Computed values

HSE12s gives ZrIr2Zn (P4/mmm) a bulk elastic modulus of 224 GPa.
r2SCAN+D3(BJ) gives ZrSnS$_{4}$ (P$\bar{3}$m1) (1:1 superlattice) a cell volume per atom of 22.8 Å³/atom.
r2SCAN+SOC gives Co$_{4}$Ni$_{4}$AsP$_{3}$ (I4mm) (at 2.5 GPa) a cell volume per atom of 11.1 Å³/atom.
DFT (PBEsol) predicts that Nb$_{3}$CN$_{2}$ (Amm2) has a cell volume per atom of 11.5 Å³/atom.
Experimentally, unstrained Ta3Au (Pm-3n) has a volume of 17.78 Å³/atom (diffraction). r2SCAN meta-GGA predicts that A15 Ta$_{3}$Au (biaxial ε$_{∥}$ = +1%, (001) plane) has a cell volume per atom of 17.9 Å³/atom.
PET-MAD-S 1.6+D3(BJ) (machine-learned potential) predicts that K2NaLiSSe (Pmm2) (-1% biaxial strain in the (100) plane) has a strain energy E$_{s}$ of 0.917 meV atom⁻¹ and a direction-averaged in-plane stress σ$_{ip}$ (positive for tension) of -0.612 GPa.
DFT (PBEsol) gives monoclinic Ti2RuMoC4 (P2/m) an elastic-constant Debye temperature T$_{D}$ of 789.2 K.
v2-sregTM predicts that PbSi6C (P3m1) has a calculated band-gap energy of 0.00 eV.
DFT (PBEsol) predicts that W$_{2}$PtPd$_{3}$ (Pmm2) (using the Nb$_{2}$PtPd$_{3}$ cell parameters) has a mean nearest-neighbor separation of 2.747 Å and an avg. NN distance at the W site (12 neighbors) of 2.784 Å.
r2SCANh gives Na$_{2}$SrBiF (P4/mmm) a calculated band-gap energy of 1.27 eV.
DFT (PBEsol) predicts that NiPdZn$_{10}$ (C2/m) (remark: without LO-TO splitting) has a highest phonon wavenumber at q = 0 (without LO–TO splitting) of 229 1/cm.
HSE06 hybrid DFT gives La$_{4}$Mg$_{3}$Ga (R$\bar{3}$m) (at 1 GPa) a softest optical mode frequency at q = 0 (negative if unstable) of 66.14 1/cm.
HISS gives ScGaAl (Pmma) a near-Fermi-level density of states (DOS, window half-width ≈ 0.2 eV) of 0.298 states/eV per atom.
r2SCAN meta-GGA predicts that ZnGa$_{2}$SnN$_{4}$ (I$\bar{4}$2m) has a softest optical mode frequency at q = 0 (negative if unstable) of 165.3 1/cm, a mean phonon thermal conductivity κ$_{ph}$ at a temperature of 300 K of 72.68 W/m·K, a lattice thermal conductivity perpendicular to the c axis at room temperature of 74.03 W/m·K, a phonon thermal conductivity along the c-axis at room temperature of 69.96 W/m·K and a directionally averaged lattice thermal conductivity at room temperature without isotope scattering of 85.03 W/m·K.
mBJ predicts that TlInTeS$_{4}$ (I$\bar{4}$) has a directionally averaged hole effective mass (harmonic mean) of 2.341 m0.
PBEsol+DMFT predicts that CoAu$_{3}$ (R$\bar{3}$m) has a maximum long-time d-shell magnetic moment in the paramagnetic phase of 1.811 μB and a largest unscreened (instantaneous) d-shell local moment of 1.942 μB.